Task: estimate the DFT-PBEsol result for tetragonal PbTiO3 (space group P4mm) (-1.6% biaxial strain in the (001) plane).
Answer: strain component in the direction normal to (001) 5.564 %

Q: What does HSE06@PBE give for GaBP₂ (space group P3m1)?
A: The theoretical smallest direct gap is 1.861 eV.

Q: What does DFT-r2SCAN give for NbWSi₄ (niobium tungsten silicide) (space group P4/mmm)?
A: The lowest Γ-point phonon frequency excluding acoustic modes (imaginary reported as negative) is 168.8 cm⁻¹.

Q: What does PBEsol0 give for GaBAs₂ (space group P4̄m2) (-2% biaxial strain in the (001) plane) (remark: doubtful: the step to a band edge, which was taken from another method's bands, may not hold here)?
A: The theoretical Eg is 1.2 eV.

Measurements on LaCuO2 (R-3m) find a volume of 18.10 Å³/atom (diffraction).
Task: estimate the DFT (LDA) result for 3R-LaCuO₂.
Answer: V/N 17 A^3/atom

Task: estimate the DFT (LDA) result for GaCuS₂ (gallium copper sulfide) (space group P3m1).
Answer: E_f -0.5 eV per atom

In the lab, Mo (Im-3m) shows a product of resistivity and mean free path of 7.7 10⁻¹⁶ Ω m² (film, 295 K, by Fuchs' model, Fuchs-Sondheimer fit of resistivity against thickness). In the lab, unstrained Mo (Im-3m) shows a plasma energy of 5.78 eV (from infrared Drude fit, optical), a plasma energy of 7.46 eV (by Drude fit to optical constants) and a plasma energy of 7.46 eV (Drude fit by eye to infrared optical constants).
Task: estimate the DFT-PBE result for molybdenum (space group Im3̄m) (+3% uniaxial strain along [111], other dimensions held).
Answer: mean density of states in a window of roughly ±0.2 eV centred on EF 0.626 states/eV per atom, average Fermi velocity 7.906 10⁵ m/s, direction-averaged Drude plasma frequency 8.511 eV, bare in-plane plasma frequency ωp,ab 8.488 eV, bare c-axis plasma frequency ωp,c 8.559 eV and bulk resistivity × MFP, directional mean 6.109 10⁻¹⁶ Ω m²

Q: What does PW91 give for rock salt zinc(II) oxide (space group Fm3̄m)?
A: The E − EWZ is 155.9 meV atom⁻¹.